DFT results

PBE gives NiAl2 (I4/mcm) a volume of 14 Å³/atom.

r²SCAN gives Na4MnO2Te2 (P42/mmc) a volume of 27 Å³/atom.

PBE gives BaCd2P2 (Pnnm) a volume of 29 Å³/atom.

r2SCAN+U gives Cs2NaMnBr6 (I4/mmm) a volume of 33 Å³/atom.

PBE predicts that K3MoF6 (Fm-3m) has a volume of 19 Å³/atom.

r²SCAN gives VRe4B3 (I4/mcm) a volume of 11 Å³/atom.

PBE gives ScIr3B2 (P6/mmm) a volume of 13 Å³/atom.

PBE predicts that ErPdTl (P-62m) has a volume of 22 Å³/atom. In the lab, it shows a volume of 21.24 Å³/atom (diffraction).

r²SCAN predicts that CaGe(PO4)2 (C2/c) has a volume of 12 Å³/atom. Measurements on it find a volume of 11.48 Å³/atom (293 K, diffraction).

r²SCAN gives NbBe2H9 (P422) a volume of 9 Å³/atom.

r2SCAN+U gives CdNiTc2O6 (Pc) a volume of 11 Å³/atom.

r²SCAN gives Mo3Co2Be18 (Fd-3m) a volume of 9 Å³/atom.

r²SCAN gives CoF4 (I-43m) a volume of 16 Å³/atom.

r2SCAN+U gives CdCrF6 (R-3) a volume of 13 Å³/atom. In the lab, CdCrF6 (R-3) shows a volume of 13.42 Å³/atom (diffraction).

r²SCAN gives Ta4V2Ni3Si3 (Pm) a volume of 14 Å³/atom.

r²SCAN predicts that Ti3P (I-4) has a volume of 15 Å³/atom.

r2SCAN+rVV10 gives Ra2HgGe (Fm-3m) a volume of 36 Å³/atom.

r²SCAN gives Mn2PdRhTe2 (P-4m2) a volume of 20 Å³/atom.

r2SCAN+U gives CoCrO4 (Cmcm) a volume of 12 Å³/atom. Experiment gives CoCrO4 (Cmcm) a volume of 11.92 Å³/atom (diffraction).

PBE gives YCoH3 (Cmcm) a volume of 9 Å³/atom.

r2SCAN+rVV10 predicts that Na3Al2Sn2Bi (Cmcm) has a volume of 26 Å³/atom.

r²SCAN predicts that Tl7Fe2O2Cl8 (I4/mmm) has a volume of 25 Å³/atom.

r²SCAN gives Pt6Cu2B (Fm-3m) a volume of 14 Å³/atom.

r²SCAN gives Rh2MoO6 (P2) a volume of 11 Å³/atom. When Rh2MoO6 (P42/mnm) is measured, the volume is 10.68 Å³/atom (diffraction).

PBE predicts that Mn(OH)2 (P212121) has a volume of 11 Å³/atom. Experimentally, Mn(OH)2 (P-3m1) has a volume of 8.20 Å³/atom (300 K, diffraction).

PBE predicts that BaMgPd (Pnma) has a volume of 28 Å³/atom.

r²SCAN gives NaBa2LuO2(O2)2 (C2) a volume of 16 Å³/atom.

r2SCAN0 gives cubic CaF2 a volume of 13 Å³/atom. In experiments on CaF2 (Fm-3m), the volume is 13.59 Å³/atom (diffraction).

PBE predicts that SrSO4 (P21/m) has a volume of 15 Å³/atom. Experimentally, SrSO4 (Pnma) has a volume of 12.79 Å³/atom (diffraction).

r²SCAN predicts that LaCu2O4 (I41/a) has a volume of 12 Å³/atom.

r²SCAN predicts that CsKO (P4/nmm) has a volume of 24 Å³/atom.

PBE gives LiTa3B6 (P-1) a volume of 10 Å³/atom.